DFT results

Task: estimate the HSE06 result for monoclinic Bi2Ge2O7 (C2/m, monoclinic).
Answer: calculated VBM–CBM gap 3.16 eV

Q: What does HSE06 give for monoclinic Ni2Te4I (C2, monoclinic)?
A: The calculated VBM–CBM gap is 0.00 eV.

Q: What does HSE06 give for K2NiF4-type Ca2GeO4 (I4/mmm)?
A: The calculated VBM–CBM gap is 5.18 eV.

Q: What does DD-r2SCANH with spin-orbit coupling give for orthorhombic CuAlSeS (I212121, orthorhombic)?
A: The calculated VBM–CBM gap is 2.92 eV.

Q: What does r2SCAN+rVV10 give for rhombohedral Zr5P2Te4 (R-3m, rhombohedral)?
A: The calculated VBM–CBM gap is 0.00 eV.

Q: What does PBE0 give for triclinic Lu17Al6TcO36 (P1, triclinic)?
A: The calculated VBM–CBM gap is 3.23 eV.

Q: What does G0W0 with spin-orbit coupling give for trigonal SrMg2Bi2 (P-3m1, trigonal)?
A: The calculated VBM–CBM gap is 0.83 eV.

Task: estimate the HSE06 result for trigonal Li6HfZr2N6 (P-31m, trigonal).
Answer: calculated VBM–CBM gap 2.81 eV

As measured, BaSn2S5 (orthorhombic) has a band gap of 2.35 eV (single crystal, approximate value).
Task: estimate the r²SCAN result for orthorhombic BaSn2S5 (Pccn, orthorhombic).
Answer: calculated VBM–CBM gap 2.00 eV

Task: estimate the r2SCAN+U result for tetragonal CrTiTaO6 (P42nm, tetragonal).
Answer: calculated VBM–CBM gap 2.28 eV

Q: What does HSE06 give for Na2Mg3I8 (R-3m)?
A: The calculated VBM–CBM gap is 4.22 eV.

Q: What does r2SCAN+rVV10 give for monoclinic CrPSe4 (C2/m, monoclinic)?
A: The calculated VBM–CBM gap is 0.64 eV.

Task: estimate the r²SCAN result for tetragonal FePt2Cu (I4/mmm, tetragonal).
Answer: calculated VBM–CBM gap 0.00 eV

Measurements on RhBi3 (Pnma) find a band gap of 0 eV (NiB3 type, orthorhombic, a metal, no gap).
Task: estimate the r2SCAN+rVV10 result for orthorhombic RhBi3 (Pnma, orthorhombic).
Answer: calculated VBM–CBM gap 0.00 eV

Q: What does r²SCAN give for half-Heusler YPdSb?
A: The calculated VBM–CBM gap is 0.29 eV.

Task: estimate the HSE06 result for cubic magnesium sulfide (F-43m, cubic).
Answer: calculated VBM–CBM gap 4.57 eV

Task: estimate the HSE06 result for trigonal Mg2Al2Te2Se3 (P-3m1, trigonal).
Answer: calculated VBM–CBM gap 2.58 eV

Q: What does HSE06 give for trigonal AgScP2Se6 (P-31c, trigonal)?
A: The calculated VBM–CBM gap is 2.43 eV.

Q: What does r²SCAN give for Mg3Ga2Ge3 (Pnma)?
A: The calculated VBM–CBM gap is 0.00 eV.

Task: estimate the r2SCAN+rVV10 result for monoclinic MgCl2·2H2O (C2/m, monoclinic).
Answer: calculated VBM–CBM gap 6.09 eV

In the lab, ZnCN2 (I-42d) shows a band gap of 4.32 eV (indirect gap).
Q: What does HSE06 give for ZnCN2 (I-42d)?
A: The calculated VBM–CBM gap is 4.94 eV.

Measurements on CaBi2Nb2O9 (Cmc21) find a band gap of 3.46 eV (powder, UV-visible absorption edge).
Task: estimate the HSE06 result for orthorhombic calcium bismuth niobate (Cmc21, orthorhombic).
Answer: calculated VBM–CBM gap 4.06 eV

Q: What does r2SCANh give for triclinic Hg8Zn7BeS16 (P1, triclinic)?
A: The calculated VBM–CBM gap is 1.44 eV.

Experiment gives Fe (Im-3m) a band gap of 0 eV (a metal, no gap).
Q: What does r²SCAN give for hcp iron?
A: The calculated VBM–CBM gap is 0.00 eV.

Task: estimate the HSE06 result for monoclinic CaZrGe2O7 (C2, monoclinic).
Answer: calculated VBM–CBM gap 6.05 eV

Q: What does r²SCAN give for monoclinic Ag3GeO4 (C2, monoclinic)?
A: The calculated VBM–CBM gap is 0.00 eV.

In experiments on Ta5Ge3 (I4/mcm), the band gap is 0 eV (α, metallic, no gap).
Task: estimate the PBEsol result for tetragonal Ta5Ge3 (I4/mcm, tetragonal).
Answer: calculated VBM–CBM gap 0.00 eV

Task: estimate the G0W0 with spin-orbit coupling result for monoclinic LaGaTe2 (P21/m, monoclinic).
Answer: calculated VBM–CBM gap 1.65 eV

In the lab, Cu2MgSiS4 (Pmn21) shows a band gap of 3.2 eV (orthorhombic).
Q: What does HSEsol give for Cu2MgSiS4 (Pmn21)?
A: The calculated VBM–CBM gap is 3.08 eV.

Q: What does evGW0 give for rhombohedral CdAlAsSe (R3m, rhombohedral)?
A: The calculated VBM–CBM gap is 2.36 eV.

Q: What does HSE06 give for hexagonal Mg2Mn3O8 (P63mc, hexagonal)?
A: The calculated VBM–CBM gap is 3.25 eV.

Q: What does HSE06 give for GeSiO4 (I-4)?
A: The calculated VBM–CBM gap is 6.80 eV.